Computed values

r²SCAN+D4 gives cubic perovskite TlMnCl3 (Pm-3m) a volume of 24.7 Å³ per atom.

Experimentally, Li2O (Fm-3m) has a volume of 8.19 Å³/atom (diffraction). optB88-vdW predicts that antifluorite Li₂O has a volume of 8.1 Å³ per atom.